When Hf3TiS8 [P2/m] is calculated with rev-vdW-DF2, the calculated Eg (direct) is 0.446 eV. We ran rVV10 on AlB6N7 [R3] and found that its cell parameter a is 6.802 angstrom and its c is 9.959 angstrom. We ran optB88-vdW on SnGe2SiO8 [#6] and found that its conduction-band effective mass is 0.23 m0. We ran r2SCAN on a P-for-Ge substitution (P_Ge) in SiGe [#187] (6.25% P-doped) and found that its cell parameter a is 3.897 angstrom, its c is 6.445 angstrom, its average distance from the impurity site to the 4 nearest atoms is 2.368 angstrom and its volume change per atom is -0.681 %. When a Sb-for-Ge substitution (Sb_Ge) (site 3 of 3) in 6H-GeC (on 1 of 18 sublattice sites) is calculated with PBE, the cell parameter a is 3.285 angstrom, the c is 16.09 angstrom, the average distance from the impurity site to the 4 nearest atoms is 2.123 angstrom and the volume change per atom is 1.760 %. We ran PBE+D3 on a (010) slab of In2AlAs2Sb [#44] (8.6 Å slab) and found that its VBM depth below vacuum is 4.56 eV. We ran MACE-MPA-0 (machine-learned potential) on a Ca-for-Ba substitution (Ca_Ba) in BaPbSSe [#160] (on 1 of 7 sublattice sites) and found that its substitution energy E_sub is 0.06 eV. When NiPdMn2 [#139] is calculated with WC (remark: not the ground state), the density of states within about 0.4 eV of the Fermi energy is 0.580 states/eV per atom, the spin polarization ratio near the Fermi energy is -29.25 % and the largest single-site spin moment (m_max) is 3.641 μB. When ZrTi4N5 [C2/m] is calculated with PET-MAD-S 1.6 (machine-learned potential), the average volume per atom is 10.1 A^3/atom. We ran PBE+D3(BJ) on BiTeI [#186] and found that its conduction-band effective mass is 0.38 m0. We ran MACE-MPA-0 (machine-learned potential) on CaBe2Ge2 [#129] and found that its average volume per atom is 16.1 A^3/atom. Experiment gives it a volume of 16.03 Å³/atom (diffraction). We ran PBE on a neutral N interstitial defect (N_i) in PtTe [#166] (calculated in a cell of 28 atoms) and found that its density of states within about 0.4 eV of the Fermi energy is 0.446 states/eV per atom. When Sb substituting for S (site 4 of 4) in WMoS2Te2 [Pm] (12.5% Sb) is calculated with PBE+D3(BJ), the cell parameter a is 6.241 angstrom, the lattice parameter b is 3.217 angstrom, the c is 13.04 angstrom, the average distance from the impurity site to the 3 nearest atoms is 2.721 angstrom and the volume change per atom is 1.260 %. When ZrTiSi4 [#22] is calculated with PBE, the average volume per atom is 15.5 A^3/atom. We ran r2SCAN on a neutral W vacancy defect (Vac_W) in CsNbWO6 [#74] (supercell size: 36 atoms, reference: pure elements) (remark: doubtful: it includes the strain energy of another functional's geometry) and found that its defect formation enthalpy ΔHf is 19.75 eV. We ran PBEsol on a (010) slab of AgCuS [#62] (5.9 Å slab) and found that its VBM depth below vacuum is 5.37 eV. When a N-for-O substitution (N_O) (next to 3 Mn) in Cd2Mn3O8 [#186] (on 1 of 16 sublattice sites) is calculated with PBE, the total spin magnetic moment of the cell is 17 μB and the largest single-site spin moment (m_max) is 2.436 μB. When a slab model of the (100) surface of CsCNS (~8 Å thick, outermost S replaced by O) is calculated with PBE, the calculated energy gap is 4.12 eV. When a C-for-N substitution (C_N) in AlN [#216] (on 1 of 27 sublattice sites) is calculated with r2SCAN, the total spin magnetic moment of the cell is 1 μB and the largest single-site spin moment (m_max) is 0.358 μB. When Li substituting for Mg (site 1 of 7) in BaMg14Ga [Amm2] (1 in 28) is calculated with LDA, the density of states within about 0.4 eV of the Fermi energy is 0.458 states/eV per atom. When a neutral Ga vacancy defect (Vac_Ga) in AlGaN2 [#156] (calculated in a cell of 36 atoms) is calculated with PBE (remark: doubtful: the moment doesn't fit the electron count, so bands are partly filled on this k-mesh), the total spin magnetic moment of the cell is 2.162 μB and the largest single-site spin moment (m_max) is 0.416 μB. We ran PBE on a (010) slab of TiGeSi [#44] (5.2 Å slab) and found that its density of states within about 0.2 eV of the Fermi energy is 0.771 states/eV per atom. When a (110) slab of orthorhombic tridymite (SiO2) [#20] (13.1 Å slab) is calculated with MACE-MPA-0 (machine-learned potential), the specific surface energy is 1.69 J m-2. Experiment gives SiO2 (amorphous) a mean surface energy of 0.259 J/m² (296 K, surface in air, HF solution calorimetry). We ran r2SCAN on the (110) surface of TiTaSi4 [F222] (4.1 Å film) and found that its vacuum work function is 3.81 eV.